First-principles data

When PbGeCl4 [R-3m] is calculated with PBE (remark: without LO-TO splitting), the highest-frequency Γ mode without LO–TO splitting is 181 cm⁻¹.
When MoNb [Pm-3m] is calculated with rSCAN (remark: without LO-TO splitting), the highest-frequency Γ mode without LO–TO splitting is 251 cm⁻¹.
We ran PET-OMat-S (machine-learned potential) on NbYC2 [R-3m] (remark: without LO-TO splitting) and found that its highest-frequency Γ mode without LO–TO splitting is 646 cm⁻¹.
When Al2GaP3 [P3m1] is calculated with LDA (remark: without LO-TO splitting), the highest-frequency Γ mode without LO–TO splitting is 451 cm⁻¹.
We ran PBE on ordered CuIn0.5Al0.5O2 [P-3m1] (uniaxially strained by +2.4% along [1-100]) (remark: without LO-TO splitting) and found that its highest-frequency Γ mode without LO–TO splitting is 715 cm⁻¹.
We ran PBE on ordered Cs0.25K0.75Cl [Pm-3m] (-0.8% isotropic strain within the (001) plane) (remark: without LO-TO splitting) and found that its highest-frequency Γ mode without LO–TO splitting is 165 cm⁻¹.
When Cu2Pt [P-3m1] is calculated with EAM (force field) (remark: without LO-TO splitting), the highest-frequency Γ mode without LO–TO splitting is 245 cm⁻¹.
We ran optB88-vdW on MoRuSi [F-43m] (on the lattice of MoCoSi) (remark: without LO-TO splitting) and found that its highest-frequency Γ mode without LO–TO splitting is 383 cm⁻¹.
We ran PBE on Fe2Ti4O [C2/m] (remark: doubtful; without LO-TO splitting) and found that its highest-frequency Γ mode without LO–TO splitting is 603 cm⁻¹.
When ordered W0.5Mo0.5N [P3m1] (uniaxially strained by +2.25% along [0001]) is calculated with MACE-MPA-0 (machine-learned potential) (remark: without LO-TO splitting), the highest-frequency Γ mode without LO–TO splitting is 512 cm⁻¹.
When rock-salt InN [Fm-3m] (-0.8% uniaxial strain along [001]) is calculated with MACE-MPA-0 (machine-learned potential) (remark: without LO-TO splitting), the highest-frequency Γ mode without LO–TO splitting is 247 cm⁻¹. As measured, InN (F-43m) has a highest zone-centre phonon of 457 cm⁻¹ (film, Raman scattering).
We ran vdW-DF-cx on AlKNCl [R3m] (remark: without LO-TO splitting) and found that its highest-frequency Γ mode without LO–TO splitting is 933 cm⁻¹.
When Pd5Ca [P6/mmm] (-0.8% isotropic strain within the (0001) plane) is calculated with PBEsol (remark: without LO-TO splitting), the highest-frequency Γ mode without LO–TO splitting is 294 cm⁻¹.
We ran PBEsol on BiTh2N2 [I4/mmm] (pressure: 4 GPa) (remark: without LO-TO splitting) and found that its highest-frequency Γ mode without LO–TO splitting is 565 cm⁻¹.
When an isolated sheet of InS is calculated with r2SCAN (remark: without LO-TO splitting), the highest-frequency Γ mode without LO–TO splitting is 293 cm⁻¹.
We ran PBE+D3(BJ) on CdPbI4 [R-3m] (remark: without LO-TO splitting) and found that its highest-frequency Γ mode without LO–TO splitting is 136 cm⁻¹.
When CuAsBr4 [C2/m] (at 1.5 GPa) is calculated with PBE+D3(BJ) (remark: without LO-TO splitting), the highest-frequency Γ mode without LO–TO splitting is 227 cm⁻¹.
When PbAs2S2Te2 [R-3m] is calculated with r2SCAN+rVV10 (remark: without LO-TO splitting), the highest-frequency Γ mode without LO–TO splitting is 255 cm⁻¹.
When cubic Laves phase Zn2Mg is calculated with r2SCAN (remark: without LO-TO splitting), the highest-frequency Γ mode without LO–TO splitting is 278 cm⁻¹.
We ran PET-OMat-S (machine-learned potential) on PdSnSb2 [R3m] (remark: without LO-TO splitting) and found that its highest-frequency Γ mode without LO–TO splitting is 185 cm⁻¹.
We ran PBEsol on C5Si [P3m1] (-0.75% isotropic strain within the (0001) plane) (remark: without LO-TO splitting) and found that its highest-frequency Γ mode without LO–TO splitting is 1235 cm⁻¹.
When SnPdNi2 [Fm-3m] is calculated with LDA (remark: without LO-TO splitting), the highest-frequency Γ mode without LO–TO splitting is 229 cm⁻¹.
When Ru2MoZrN2 [P4mm] is calculated with MACE-MPA-0 (machine-learned potential) (remark: without LO-TO splitting), the highest-frequency Γ mode without LO–TO splitting is 526 cm⁻¹.
When Bi2O2Se [I4/mmm] (-2.4% uniaxial strain along [001]) is calculated with PBEsol (remark: without LO-TO splitting), the highest-frequency Γ mode without LO–TO splitting is 432 cm⁻¹.